AM05 predicts that Ru4GeSi in P-6m2 has a mean density of states in a window of roughly ±0.2 eV centred on EF of 1.411 states/eV per atom, a spin polarization around the Fermi energy of -21.78 % and a maximum local spin moment of 0.485 μ_B.
LDA gives tetragonal H2Se (selane) in P42nm a conduction-band effective mass of 0.22 m₀.
PBE+U gives monoclinic cadmium iron vanadium oxide (Cd3Fe3VO8) in C2/m a mean atomic volume of 13 A^3/atom.
PBEsol gives KLaTi2O6 in Amm2 a mean atomic volume of 12 A^3/atom.
SevenNet-l3i5+D3(BJ) (machine-learned potential) predicts that trigonal gadolinium scandium fluoride (GdScF6) in P-3m1 has an elastic stiffness constant C44 of 26.94 GPa.
In the lab, InSe (P63/mmc) shows a band gap of 1.34 eV (as the energy of the lowest free exciton, at 17 K, by optical absorption, on a single crystal). HSE06 gives β-indium(II) selenide (initial structure: P63/mmc) a theoretical electronic band gap of 1.1 eV.
MACE-MPA-0 (machine-learned potential) gives Bi2ZrWO8 in C2 (-2.4% biaxial strain in the (010) plane) a ΔE vs. the undeformed cell of 12.48 meV atom⁻¹ and a mean biaxial stress (tension positive) of -6.061 GPa.
LAK gives orthorhombic zirconium titanium vanadium silicide (Zr2TiVSi4) in Pmm2 (pressure: 6 GPa) a mean density of states in a window of roughly ±0.2 eV centred on EF of 0.435 states/eV per atom.
GFN1-xTB (tight binding) predicts that tetragonal ordered AlP0.75As0.25 in P-4m2 has a bulk elastic modulus of 69 GPa.
rVV10 predicts that trigonal Al2NP in P3m1 has a ΔEf of -0.8 eV per atom.
Measurements on MgZn2O3 (alloy, P63mc) find a band gap of 3.99 eV (film, optical transmission). LDA predicts that MgZn2O3 in P3m1 has a theoretical lowest direct bandgap of 1.495 eV.
r2SCAN gives monoclinic ordered HfSe1.25Te0.75 in Cm (Cm-type order, 46% pairs of dissimilar atoms) (remark: doubtful: it includes the strain energy of another functional's geometry) an energy measured from that of the Cm ordering with an unlike-pair fraction of 33% of -7.314 meV atom⁻¹.
HSE06@PBE predicts that Y2InGaO6 in P-6m2 (-1% uniaxial strain along [1-100]) has a theoretical electronic band gap of 3.8 eV.
PBEsol gives tetragonal Na2Mn2AsBi in P4mm a theoretical electronic band gap of 0.0 eV.
HSE06@PBE predicts that a two-dimensional (2D) nanosheet of WO2 (tungsten(IV) oxide) has an ionization potential of 6.7 eV.
PBEsol predicts that In4YB3N8 in P3m1 has a mass density of 5.963 g cm⁻³, a ⟨dNN⟩ of 1.841 Å, a lattice parameter a of 3.216 Å, a c of 21.54 Å and an average distance from the B site to its 4 nearest neighbors of 1.816 Å.
Experiment gives CaSi2 (R-3m) a = 3.825, c = 15.882 Å (3-layer polytype, powder X-ray diffraction). Experiment gives CaSi2 (C12, R-3m) a density of 2.5 g/cm³. PBEsol predicts that 3R-calcium disilicide in R-3m has a lattice parameter a of 3.811 Å, a c of 15.68 Å, a mass density of 2.430 g cm⁻³ and a ⟨dNN⟩ of 2.624 Å.
MACE-MPA-0 (machine-learned potential) predicts that tetragonal ordered Hf0.5Zr0.5Ge0.5Si0.5Se4 in I-4 has an elastic stiffness constant C44 of 10.66 GPa, a Poisson's ratio νH in the Hill approximation of 0.380, a polycrystalline longitudinal sound velocity of 3.701 km s⁻¹, a transverse acoustic velocity vT in polycrystalline form of 1.627 km s⁻¹ and a θD from elastic constants of 192.3 K.
PBEsol gives monoclinic NbMoPt2 intermetallic in Pm (ε_biax = -1% in the (001) plane) a mean density of states in a window of roughly ±0.2 eV centred on EF of 0.877 states/eV per atom, a ΔE vs. the undeformed cell of 4.334 meV atom⁻¹ and a mean biaxial stress (tension positive) of -4.242 GPa.
PBE predicts that orthorhombic CrSn2 intermetallic in Fddd (remark: not the ground state) has a mean density of states in a window of roughly ±0.4 eV centred on EF of 0.882 states/eV per atom, a spin polarization around the Fermi energy of 23.76 % and a maximum local spin moment of 1.378 μ_B.
PBE predicts that tetragonal TaCu intermetallic in P4/mmm has a ΔEf of 0.1 eV per atom.
PET-OMAD-S (machine-learned potential) gives In2GaAlP4 in Pm a ΔEf of -0.3 eV per atom.
In experiments on SiC (phase not stated), the formation enthalpy is -62.76 kJ/mol (298 K). PET-MAD-S 1.6 (machine-learned potential) gives 27R-carborundum in R3m a ΔEf of -0.3 eV per atom.
Experimentally, Mo2N (I41/amd) has a = 4.21, c = 8.06 Å (tetragonal) and a density of 9.3 g/cm³ (β, tetragonal). r2SCAN predicts that beta-dimolybdenum nitride has a lattice parameter a of 4.263 Å, a c of 7.926 Å, a mass density of 9.497 g cm⁻³, a ⟨dNN⟩ of 2.092 Å, a shortest center-to-vertex distance in the N coordination polyhedron of 2.092 Å and a longest N bond length in the first coordination shell of 2.134 Å.